{"formula": "BaZrO3 (barium zirconium oxide)", "sg": "I4/mcm, #140", "experiment": "BaZrO3 (cubic perovskite, Pm-3m): smallest direct gap = 4.89 eV (UV-visible transmittance)", "xc": "HSE06 hybrid DFT", "calculated smallest valence-to-conduction band separation at the same k-point [eV]": 4.70}
{"formula": "InTa2Se2S2", "sg": "Imm2, #44", "case": "neutral S vacancy (V_S)", "xc": "r2SCAN meta-GGA", "vacancy-induced change in total magnetic moment [μB]": 0.00}
{"formula": "SrPbBr2F2", "sg": "P4mm, #99", "xc": "HSE06 hybrid DFT", "calculated smallest valence-to-conduction band separation at the same k-point [eV]": 4.37, "calculated band gap with SOC [eV]": 3.80, "calculated density [g cm⁻³]": 6.04, "ΔE vs. competing phases [meV per atom]": 64}
{"formula": "cubic BAs", "sg": "F-43m", "experiment": "volume = 13.63 Å³/atom (diffraction)", "xc": "r2SCAN+rVV10", "volume [Å³/atom]": 13.6}
{"formula": "KV2Te3", "sg": "R-3m", "case": "(10-17) surface", "xc": "r2SCAN+rVV10", "WF [eV]": 3.84}
{"formula": "PbS (lead sulfide)", "sg": "Cmcm, #63", "case": "interstitial Cl atom (Cl_i)", "xc": "the study of a defect (r2SCAN+rVV10, against HSE06's band edges)", "defect formation energy for a midgap Fermi level, minimized over the allowed atomic chemical potentials [eV]": 1.50, "interstitial E_f at E_F = E_g/2 (elemental chemical potential) [eV]": -0.04}
{"formula": "Ce2Pd2Pb intermetallic", "sg": "P4/mbm, #127", "xc": "r2SCAN meta-GGA", "largest local moment [μB]": 0.95, "magnetisation μ_0M [T]": 0.00, "unsigned degree of spin polarisation at E_F [%]": 0.00, "magnetic energy difference ΔE = E_other − E_FM (lowest-energy other order) [meV per magnetic atom]": -15}
{"formula": "Pd13Si2 (palladium silicide)", "sg": "P-1, #2", "xc": "r2SCAN meta-GGA", "modulus of rigidity [GPa]": 36, "Young's modulus E [GPa]": 102}
{"formula": "Ca3AsP2", "sg": "P-62m, #189", "xc": "G0W0 from r2SCAN (with r2SCAN's spin-orbit coupling added)", "calculated lowest direct energy gap at the G0W0 level including spin–orbit interaction [eV]": 2.00, "calculated difference between the direct and fundamental band gaps (G0W0+SOC) [eV]": 0.77}
{"formula": "SrIn2Bi2 intermetallic", "sg": "P63/mmc, #194", "xc": "r2SCAN meta-GGA", "modulus of rigidity [GPa]": 20, "Young's modulus E [GPa]": 50}
{"formula": "CaY3Ag4 intermetallic", "sg": "P4/mmm, #123", "xc": "r2SCAN meta-GGA", "modulus of rigidity [GPa]": 27, "Young's modulus E [GPa]": 70}
{"formula": "Nd5AlSe4 (neodymium aluminum selenide)", "sg": "I4/m, #87", "xc": "r2SCAN+rVV10", "formation energy from the elements [eV atom⁻¹]": -1.80}
{"formula": "FeCo7", "sg": "Fm-3m", "xc": "r2SCAN meta-GGA", "transport spin polarization (negative if minority spins dominate) [%]": 58, "minimum directional plasma frequency [eV]": 7.06, "maximum directional plasma frequency ω_p,max [eV]": 7.06, "ρλ figure of merit [10⁻¹⁶ Ω m²]": 7.6, "ρ_0λ along the optimal transport axis [10⁻¹⁶ Ω m²]": 7.6, "ρλ figure of merit along the least favorable axis [10⁻¹⁶ Ω m²]": 7.6}
{"formula": "SrHf4N6 (strontium hafnium nitride)", "sg": "Cmcm, #63", "xc": "r2SCAN meta-GGA", "calculated E_gap [eV]": 0.82}
{"formula": "GaAl2Te3 (gallium aluminum telluride)", "sg": "C2/m, #12", "case": "(20-1) surface plane", "xc": "r2SCAN+rVV10", "VBM depth below vacuum [eV]": 5.20}
{"formula": "K2ZnO2 (potassium zinc oxide)", "sg": "Ibam, #72", "experiment": "density = 3.45 g/cm³ (single crystal, X-ray density)", "xc": "r2SCAN meta-GGA", "calculated density [g cm⁻³]": 3.49, "ΔE vs. competing phases [meV per atom]": -18, "atomization energy per atom [eV atom⁻¹]": 3.25}
{"formula": "CeSiBO5", "sg": "P31, #144", "experiment": "density = 4.61 g/cm³ (stillwellite)", "xc": "r2SCAN meta-GGA", "calculated density [g cm⁻³]": 4.74, "ΔE vs. competing phases [meV per atom]": -24, "atomization energy per atom [eV atom⁻¹]": 6.84}
{"formula": "ScTi2N2 (scandium titanium nitride)", "sg": "R-3m, #166", "case": "(01-18) surface plane", "xc": "r2SCAN+rVV10", "γ_surf [J/m2]": 2.16}
{"formula": "(11-20)-oriented Hg5Te4S surface", "sg": "R3m, #160", "xc": "RPBE", "remark": "relaxed again to a volume 11% larger than its try's", "RPBE adsorption energy of H [eV]": -0.01}
{"formula": "EuIrGa3", "sg": "Pm-3m", "xc": "r2SCAN meta-GGA", "volume [Å³/atom]": 18.1}
{"formula": "GdPd5", "sg": "Cmmm", "xc": "r2SCAN meta-GGA", "remark": "the magnetic order is undecided", "largest local moment [μB]": 7.01, "magnetisation μ_0M [T]": 0.82, "unsigned degree of spin polarisation at E_F [%]": 9, "magnetic energy difference ΔE = E_other − E_FM (lowest-energy other order) [meV per magnetic atom]": 0.0}
{"formula": "CsBaI3 (cesium barium iodide)", "sg": "Cmcm, #63", "case": "(131) surface plane", "xc": "r2SCAN+rVV10", "γ_surf [J/m2]": 0.25}
{"formula": "(110)-oriented chalcopyrite InAlAs2 surface", "xc": "r2SCAN meta-GGA", "γ_surf [J/m2]": 0.70}
{"formula": "Cu2Cd3Cl8", "sg": "C2/m", "xc": "r2SCAN+rVV10", "volume [Å³/atom]": 22.6}